DFT-r2SCAN predicts that tetragonal Li2TaVO6 (P4/m, No. 83) has a theoretical smallest direct gap of 1.268 eV.
Experiment gives In0.5Ga0.5N (alloy, wurtzite, P63mc) a band gap of 1.75 eV (film, 295 K, optical absorption). GW (G0W0@PBE) predicts that trigonal InGaN2 (P3m1, No. 156) has a theoretical smallest direct gap of 0.721 eV.